DFT results

Compound, Symmetry, System, observed, Method, Result
SnCd15Ge8Si8P32, P-4, -, -, r2SCANh, mean atomic volume 21.9 Å³/atom
FeB2, R-3m, -, -, DFT (r2SCAN), modulus of rigidity (G) 203 GPa; tensile modulus 469 GPa
InSb2Se, P-1, -, -, hybrid DFT (HSE06), calculated E_g 0.90 eV
GaTlO3, C2/m, -, -, hybrid DFT (HSE06), calculated minimum direct band gap 1.84 eV; bandgap calculated with spin–orbit coupling (SOC) 1.77 eV; calculated density 8.06 g/cc; energy above the lowest-energy combination of other phases 28 meV/atom
Be3ZnCd4S8, Pc, substitutional Na impurity at the Cd site, -, "the study of a defect (r2SCAN+rVV10, against HSE06's band edges, with one trapped carrier's self-interaction removed)", defect formation enthalpy at mid-gap E_F under the growth conditions most favourable to the defect 0.13 eV
Ba4C7, P2_12_12_1, -, -, r2SCAN+rVV10, net magnetization 0.00 μ_B/atom
Pt5Si4 (011), P2_1/m, -, -, DFT (LDA), surface energy γ 1.55 J/m^2
HgNa2GeO4, Pmn2_1, -, -, DFT (r2SCAN), formation energy -1.53 eV/atom
BaPd, P63/mmc, (10-12) surface, -, DFT (PBEsol), surface energy γ 0.68 J/m^2
CaTe (10-13), P6_3/mmc, -, -, r2SCAN+rVV10, surface energy γ 0.70 J/m^2
BaPbBi4PdTiSi12O36, P312, -, -, DFT (r2SCAN), calculated minimum direct band gap 2.42 eV
arsenolite (As4O6), Fd-3m, -, -, DD-RSH-CAM with spin-orbit coupling, calculated E_g^dir − E_g (DD-RSH-CAM) 0.06 eV
SnPbCa2Si2O10, P-1, -, -, B3LYP, calculated minimum direct band gap 4.22 eV; calculated density 4.98 g/cc; energy above the lowest-energy combination of other phases 33 meV/atom
Pd2YSi (211), Pnma, -, -, DFT (r2SCAN), electron work function 3.97 eV
WCrO6 (001), C2/m, -, -, "HSE06, as a correction to r2SCAN+rVV10", "E_vac − E_VBM (HSE06) 9.74 eV; E_vac − E_CBM (HSE06, most stable face) 7.57 eV"
CaSiO3, Cmcm, -, CaSiO3 (P-1): volume 13.26 Å³/atom (diffraction), DFT (r2SCAN), mean atomic volume 13.2 Å³/atom